r2SCAN run on W₂Mo₂Ni (P1) finished: a-axis length = 3.203 Å, b lattice parameter = 5.087 Å, cell length c = 5.089 Å, ρ_calc = 13.74 g/cm³, average nearest-neighbor distance = 2.647 Å, shortest W–X distance (X in the first shell) = 2.645 Å
PBEsol run on HgAsSb (P3m1), +2% biaxial strain in the (0001) plane finished: mean in-plane stress (negative in compression) = 1.203 GPa
HLE17 run on KCdCrBr₆ (P312), -1% biaxial strain in the (0001) plane finished: largest on-site spin moment = 3.351 μB
PBEsol run on BeHgGe₂As₄ (I4̄2m) finished: electronic density of states near the Fermi level (within about 0.2 eV) = 0.074 states/eV per atom
HSE06 run on CdLa₂MnO₆ (R3̄), on the lattice of MgLa2MnO6 finished: largest on-site spin moment = 2.631 μB
PBEsol run on Ti₅Cu₇ (P3̄m1) finished: electronic density of states near the Fermi level (within about 0.4 eV) = 1.089 states/eV per atom, spin polarization near the Fermi level = 6.54 %
HSE06 run on BaAu₂VSe₄ (I222), spins ferromagnetic (remark: doubtful: it includes the strain energy of another functional's geometry) finished: E_f = -0.89 eV per atom
PET-MAD-S 1.6 (machine-learned potential) run on AuZn₅Ga₄ (R3̄m) finished: mean atomic volume = 16.2 Å³ per atom
MS1 run on MgTaCo₂ (Fm3̄m) finished: electronic density of states near the Fermi level (within about 0.2 eV) = 0.380 states/eV per atom, average vF = 4.390 10⁵ m/s, spin polarization near the Fermi level = 78.48 %, largest on-site spin moment = 0.854 μB
r2SCAN run on BaAg₂HfSe₄ (I222) finished: polycrystalline shear wave velocity = 1.336 km s⁻¹, elastic Debye temperature θD = 146.5 K
GLLB-SC run on C₂H₈IN (C2/m), at 4.5 GPa finished: calculated lowest direct band-gap energy E_dir = 7.657 eV
PET-OMat-S (machine-learned potential) run on ordered Ga₁.₅Al₁.₅N₂P (P3m1) finished: E_f = -0.62 eV per atom
r2SCAN run on BaNi₂Si (R3m) (remark: doubtful) finished: average vF = 3.539 10⁵ m/s
EAM (force field) run on CoPt₃Ni₄ (P4/mmm) finished: mean atomic volume = 12.2 Å³ per atom
PBEsol+SOC run on Pt₂PdTeSe₅ (Cm) (remark: doubtful) finished: electronic density of states near the Fermi level (within about 0.2 eV) = 0.315 states/eV per atom
r2SCAN run on Cr₂GaC MAX phase, +3% uniaxial strain along [0001] finished: a-axis length = 2.831 Å, cell length c = 12.77 Å, ρ_calc = 6.958 g/cm³, average nearest-neighbor distance = 2.138 Å, shortest Cr–X distance (X in the first shell) = 1.962 Å, distance from chromium to the furthest atom in its first coordination sphere = 1.962 Å; vs measured: unstrained Cr2GaC (P63/mmc): a = 2.88, c = 12.61 Å, density = 6.81 g/cm³ (theoretical density from lattice parameters)
r²SCAN+D3(BJ)-ATM run on BaCuSO (Pmmm), -1.5% uniaxial strain along [001] finished: electronic density of states near the Fermi level (within about 0.2 eV) = 0.340 states/eV per atom, average vF = 4.918 10⁵ m/s
r2SCAN run on ordered Nb₃Al₀.₅Ga₀.₅C (Amm2), +1% biaxial strain in the (010) plane finished: a-axis length = 8.552 Å, b lattice parameter = 3.229 Å, cell length c = 10.92 Å, ρ_calc = 7.469 g/cm³, average nearest-neighbor distance = 2.298 Å, shortest Nb–X distance (X in the first shell) = 2.196 Å
MACE-MPA-0 (machine-learned potential) run on Co₂AlPb₂ (P3̄m1) finished: elastic stiffness constant C44 = 4.01 GPa, Hill-averaged Poisson ratio = 0.334
r²SCAN+rVV10 run on SbBSe (R-3m) finished: elastic stiffness constant C33 = 69.29 GPa, elastic stiffness constant C44 = 11.62 GPa, Hill-averaged Poisson ratio = 0.280
SevenNet-0 (machine-learned potential) run on ordered Ba₀.₅Ca₀.₅Zn₂As₂ (Cmmm) finished: mean atomic volume = 22.5 Å³ per atom
SOGGA run on La₆Co₂Mn (P3̄1m) (remark: doubtful) finished: electronic density of states near the Fermi level (within about 0.2 eV) = 0.983 states/eV per atom
r2SCAN run on Hf₂Ge (I4/mcm), +1% uniaxial strain along [001] finished: a-axis length = 6.583 Å, cell length c = 5.347 Å, ρ_calc = 12.32 g/cm³, average nearest-neighbor distance = 2.774 Å, shortest Ge–X distance (X in the first shell) = 2.674 Å, distance from germanium to the furthest atom in its first coordination sphere = 2.824 Å; vs measured: unstrained Hf2Ge (CuAl2 type, I4/mcm): a = 6.58, c = 5.37 Å
MACE-MPA-0 (machine-learned potential) run on FeRuGa (Cm) (remark: not the ground state) finished: mean atomic volume = 13.5 Å³ per atom
EAM (force field) run on TaPd7 (C2/m) finished: bulk modulus K = 162 GPa
PBEsol run on Fe3Sn (P63/mmc), +0.5% uniaxial strain along [1-100] finished: a-axis length = 5.369 Å, cell length c = 4.249 Å, ρ_calc = 8.994 g/cm³, average nearest-neighbor distance = 2.498 Å, shortest Sn–X distance (X in the first shell) = 2.675 Å, distance from tin to the furthest atom in its first coordination sphere = 2.713 Å; vs measured: unstrained Fe3Sn (D0_19, P63/mmc): a = 5.44, c = 4.36 Å (oxygen-stabilised phase)
mBEEF run on ordered Mg₆AgAl₀.₅Ga₀.₅ (Cmmm), +0.5% biaxial strain in the (001) plane finished: calculated band-gap energy = 0.00 eV
HSE06+D3 run on N (Cmcm), at 3 GPa finished: calculated lowest direct band-gap energy E_dir = 8.929 eV, mh* (harmonic average over directions) = 3.423 m₀; vs measured: N2 (Pa-3): optical gap = 8.5 eV (film, 6 K, VUV absorption)
HSE06 run on ScIn₃C₃ (P6₃/mmc) finished: electron effective mass m* = 0.14 m₀
r2SCAN run on PtPd₃Ge₄ (Pm), +1.12% shear strain between [100] and [010] finished: electronic density of states near the Fermi level (within about 0.2 eV) = 0.252 states/eV per atom, strain energy = 0.466 meV atom⁻¹, tangential stress = 0.830 GPa
r2SCAN run on Ag₃Zn₂F₇ (I4/mmm), at 4 GPa finished: (V − V0)/V0 = -4.065 %
PBEsol run on Pt₂Cu₃Au₃ (P2/m), P2/m order with 67% unlike pairs finished: mean atomic volume = 14.6 Å³ per atom